Formula  Symmetry  Case  experimental value  Functional  Remark  Result
aluminum vanadate  F-43m  (110) facet  -  DFT (r2SCAN)  -  ionization energy 8.25 eV
Ru3Mn  P6_3/mmc  -  -  DFT (r2SCAN)  -  bulk modulus 235 GPa
Pt3P4  Pca21  -  -  r²SCAN+rVV10  -  density 10.58 g/cm³; energy above competing phases 132 meV/atom; cohesive energy 5.22 eV/atom; states at Fermi level 0.30 per eV per atom
MnSiO4  I4_1md  -  -  DFT (r2SCAN)  -  lead of the best altermagnetic order over the best other 0.0 meV per magnetic atom; mean altermagnetic splitting 0.104 eV; largest altermagnetic splitting 0.51 eV
ZrInTbS5  P4/nmm  -  -  r²SCAN+rVV10  -  density 3.91 g/cm³; energy above competing phases 247 meV/atom; states at Fermi level 0.02 per eV per atom
IrBi2Te5  R-3m  -  -  r²SCAN+rVV10  -  density 8.36 g/cm³; energy above competing phases 64 meV/atom; cohesive energy 3.38 eV/atom; states at Fermi level 0.14 per eV per atom
WSnRaO6  P2_1/m  -  -  DFT (r2SCAN)  -  net moment 0.00 μB/atom
Li4CaTeI4  P3m1  -  -  DFT (r2SCAN)  -  volume 33.0 Å³/atom
FeCoTe2  Pc  -  -  DFT (r2SCAN)  -  density 5.92 g/cm³; energy above competing phases 85 meV/atom; cohesive energy 3.56 eV/atom
Nb3N4  Pbcn  -  -  DFT (r2SCAN)  -  density 6.88 g/cm³; energy above competing phases 60 meV/atom; cohesive energy 6.65 eV/atom; states at Fermi level 0.44 per eV per atom
Sn8LiCs7  Pa-3  -  -  DFT (r2SCAN)  -  density 4.10 g/cm³; energy above competing phases -4 meV/atom; cohesive energy 2.43 eV/atom
BePt  P4/mmm  -  -  DFT (r2SCAN)  -  computed band gap 0.00 eV
fcc tantalum  -  -  Ta (P-421m): volume = 18.44 Å³/atom (295 K, diffraction)  DFT (r2SCAN)  -  volume 18.6 Å³/atom
CoLi2O2  I4_1/acd  -  -  r²SCAN+U  -  computed band gap 2.45 eV
Ru2Ba2O7  Ima2  -  -  DFT (r2SCAN)  -  density 6.31 g/cm³; energy above competing phases 91 meV/atom; cohesive energy 5.18 eV/atom
Cu2PtP2  P-1  -  -  r²SCAN+rVV10  -  volume 14.1 Å³/atom
zircon-type ScVO4  I41/amd  (100) surface  -  DFT (r2SCAN)  -  ionization energy 7.88 eV
Al3CoO6  R32  -  -  hybrid DFT (HSE06)  -  computed band gap 4.48 eV
barium disulfide  Pna2_1  -  -  HSEsol  -  energy of formation -1.61 eV/atom
Ga2V2S5  P-3m1  -  -  hybrid DFT (HSE06)  -  computed band gap 1.36 eV
GeIr2O7  P2_1/c  -  -  r²SCAN+rVV10  -  largest atomic moment 0.30 μB; magnetisation 0.00 T; size of the spin polarisation at Fermi level 0.00 %; lead of parallel spins over the best other order -11 meV per magnetic atom
LaMg2GaO5  Pmc21  -  -  DFT (r2SCAN)  -  net moment 0.00 μB/atom
ZnMnO2  I-42d  -  -  DFT (r2SCAN)  -  density 5.13 g/cm³; energy above competing phases 15 meV/atom; cohesive energy 4.35 eV/atom
Cu2WV  P-1  -  -  DFT (r2SCAN)  the magnetic order is undecided  net moment 0.03 μB/atom